First-principles data

We ran LDA on rhombohedral Al3Ga2InAs6 (R3) and found that its calculated VBM–CBM gap is 0.79 eV.
When orthorhombic Co4Hf3Ge4 (Immm) is calculated with PET-OMat-S (machine-learned potential), the E_f is -0.60 eV atom⁻¹.
When Mn5B2 (C2/c) (+3% uniaxial strain along [010]) is calculated with LDA (remark: doubtful), the electronic density of states near the Fermi level (within about 0.4 eV) is 1.026 states/eV per atom, the spin polarisation near the Fermi level is 9.90 % and the maximum atom-resolved spin moment is 1.599 μ_B.
When trigonal MoWSSe2Te (P3m1) (-2% biaxial strain in the (0001) plane) is calculated with r2SCAN+rVV10 (remark: doubtful: the gap is so narrow that the bands may be crossed or inverted), the calculated minimum direct band gap is 0.394 eV.
When Zn2InPN4 (I-4) is calculated with GGA-PBEsol, the calculated minimum direct band gap is 1.873 eV.
When Rb2CaMgSb2 (P-4m2) is calculated with GGA-PBEsol, the elastic stiffness constant C33 is 32.08 GPa, the elastic stiffness constant C44 is 8.46 GPa, the isotropic Poisson ratio (VRH) is 0.262, the polycrystalline longitudinal sound velocity is 3.190 km s⁻¹, the transverse sound velocity v_t of the polycrystalline aggregate is 1.812 km s⁻¹ and the elastic Debye temperature θ_D is 181.1 K.
When C2H2N6O4 (P21/c) (at 3 GPa) is calculated with HSE06+D3(BJ), the volume is 9.7 A^3/atom. Measurements on C2H2N6O4 (P21/c) at ambient pressure find a volume of 11.47 Å³/atom (293 K, diffraction).
When Cr3Fe (Pm-3n) is calculated with r²SCAN (remark: doubtful; without LO-TO splitting), the ω_max(Γ) is 302 cm^-1.